We ran PBEsol on Mo7CrN8 (P3m1) and found that its calculated VBM–CBM gap is 0.0 eV. We ran GFN1-xTB (tight binding) on SnGe4Si (C2) (strained +5.4% in shear between [100] and [010]) and found that its total energy per atom referenced to zero strain is 9.249 meV per atom and its shear stress is 2.430 GPa. We ran PBEsol on SiO2 (Pna21) and found that its average volume per atom is 15 Å³ per atom. When SiO2 (P3221) is measured, the volume is 12.55 Å³/atom (diffraction). When wurtzite SnC (P63mc) (+1.5% biaxial strain in the (0001) plane) is calculated with PBE, the average volume per atom is 17 Å³ per atom. We ran PBEsol on Sr2NbTiO6 (P4/mmm) (at 2 GPa) and found that its a is 3.950 angstrom, its unit-cell edge length c is 7.888 angstrom, its density is 5.560 g/cm³, its average nearest-neighbor distance ⟨d_NN⟩ is 2.116 angstrom, its minimum distance from Ti to its nearest neighbors is 1.958 angstrom and its longest center-to-vertex distance in the Ti coordination polyhedron is 1.975 angstrom. When NiCu2 (I4/mmm) ((001) in-plane biaxial strain of +1.6%, no out-of-plane cell relaxation) is calculated with PET-MAD-S 1.6 (machine-learned potential), the lowest q = 0 optical phonon frequency ν_opt (minus sign if imaginary) is 149.7 cm^-1. When RhIr2 (P-3m1) is calculated with PBEsol, the density of electronic states g(E) within roughly 0.2 eV on either side of the Fermi level is 1.039 states/eV per atom and the average v_F is 6.062 10⁵ m/s. We ran SevenNet-l3i5 (machine-learned potential) on ordered HfGe0.5Si0.5O4 (I-4) and found that its elastic stiffness c44 is 72.48 GPa, its Poisson's ratio ν_H in the Hill approximation is 0.324, its polycrystalline P-wave velocity is 6.603 km s⁻¹, its isotropic aggregate V_S is 3.371 km s⁻¹ and its θ_D from elastic constants is 518.1 K.